Simulation summary

When MnO3 in P4/mmm is calculated with r²SCAN+U, the maximum magnetic moment on an individual atom is 2.10 Bohr magnetons, the magnetization is 0.00 T, the abs(P(E$_F$)) is 0.0 % and the E(lowest non-FM order) − E(FM) is -23 meV per magnetic atom. We ran r²SCAN+rVV10 on cubic BaF2 in Fm-3m and found that its total magnetic moment per atom is 0.00 μ_B/atom. When TaFe$_3$Sb$_2$ in #115 is calculated with r2SCAN, the maximum magnetic moment on an individual atom is 3.07 Bohr magnetons, the magnetization is 0.00 T, the abs(P(E$_F$)) is 0.0 % and the E(lowest non-FM order) − E(FM) is -32.6 meV per magnetic atom. We ran PBE on BaGaGeH in #156 and found that its E$_f$ is -0.51 eV atom⁻¹. We ran PBE on Sr$_2$MgReO$_6$ in #12 and found that its E$_f$ is -2.47 eV atom⁻¹. When Mn$_3$MoO$_6$ in #146 is calculated with r²SCAN+U, the crystal density is 5.21 g cm⁻³ and the signed distance to the hull of all other phases (positive above) is 48 meV/atom. We ran PBE on ReMn2 in Fd-3m and found that its total magnetic moment per atom is 0.00 μ_B/atom. We ran HSE06 on Sr(IO3)2 in P-3 and found that its calculated energy gap is 5.24 eV. We ran r2SCAN on TlLaHf$_2$S$_6$ in #12 and found that its shear modulus μ is 17 GPa and its E is 42 GPa. When NiWN$_2$ in #194 is calculated with r2SCAN, the crystal density is 11.81 g cm⁻³, the signed distance to the hull of all other phases (positive above) is 94 meV/atom, the cohesive energy E$_c$ is 5.81 eV atom⁻¹ and the DOS at the Fermi level is 0.02 per eV per atom. When UPd2In in Fm-3m is calculated with r2SCAN, the E$_f$ is -0.52 eV atom⁻¹. We ran r²SCAN+rVV10 on LiSrAs in #194 and found that its E$_f$ is -1.22 eV atom⁻¹. When Na$_5$Co$_7$F$_{24}$ in #2 is calculated with r²SCAN+U, the total magnetic moment per atom is 0.17 μ_B/atom. We ran r2SCAN on Ac$_2$O$_2$S in #164 and found that its total magnetic moment per atom is 0.00 μ_B/atom. We ran r2SCAN on LuMg$_3$ in #194 and found that its atomic volume is 24.1 Å^3/atom. We ran r²SCAN+rVV10 on Cs$_2$MgAs$_2$ in #72 and found that its E$_f$ is -0.54 eV atom⁻¹. We ran r2SCAN on Fe(OH)$_2$F in #5 and found that its maximum magnetic moment on an individual atom is 3.89 Bohr magnetons, its magnetization is 0.00 T and its E(lowest non-FM order) − E(FM) is -215 meV per magnetic atom. We ran PBE on LiMgAuGe in #216 and found that its E$_f$ is -0.37 eV atom⁻¹. When Rb$_2$SrP$_4$O$_{12}$ in #82 is calculated with r2SCAN, the crystal density is 3.20 g cm⁻³, the signed distance to the hull of all other phases (positive above) is -14 meV/atom and the cohesive energy E$_c$ is 5.28 eV atom⁻¹. We ran r²SCAN+rVV10 on MoHg$_2$P$_2$S$_2$ in #156 and found that its E$_f$ is -0.40 eV atom⁻¹. We ran r2SCAN on Ag2HgSI2 in Cmc21 and found that its E$_f$ is -0.30 eV atom⁻¹. We ran r²SCAN+rVV10 on CaMg$_3$I$_8$ in #164 and found that its atomic volume is 35.6 Å^3/atom. We ran r2SCAN on CaAg$_2$ in #74 and found that its shear modulus μ is 17 GPa and its E is 46 GPa. When Na3Fe2O5 in P1 is calculated with r²SCAN+U, the E$_f$ is -1.67 eV atom⁻¹. We ran r2SCAN on BaMg$_2$Ge$_2$ in #139 and found that its atomic volume is 24.7 Å^3/atom. In experiments on it, the volume is 24.71 Å³/atom (diffraction). We ran r2SCAN on Li6GeO in R-3m and found that its crystal density is 1.94 g cm⁻³, its signed distance to the hull of all other phases (positive above) is 41 meV/atom and its cohesive energy E$_c$ is 2.94 eV atom⁻¹. When La$_3$MgBi$_5$ in #193 is calculated with r²SCAN+rVV10, the E$_f$ is -0.90 eV atom⁻¹. When CuGa2Se4 in P-42m is calculated with r2SCAN, the crystal density is 5.27 g cm⁻³, the signed distance to the hull of all other phases (positive above) is 38 meV/atom, the cohesive energy E$_c$ is 3.35 eV atom⁻¹ and the DOS at the Fermi level is 0.60 per eV per atom. When TlGaO$_2$ in #46 is calculated with r²SCANh, the E$_f$ is -1.58 eV atom⁻¹. When RaGeF$_4$ in #39 is calculated with r²SCAN+rVV10, the total magnetic moment per atom is 0.00 μ_B/atom. When CsICl$_2$ in #166 is calculated with PBE, the E$_f$ is -1.16 eV atom⁻¹. In the lab, it shows a formation enthalpy of -1.324 eV/atom (powder, reaction calorimetry with aqueous silver nitrate). When Ti15Ga2Sn3 in R3m is calculated with PBE, the bulk modulus B is 116 GPa.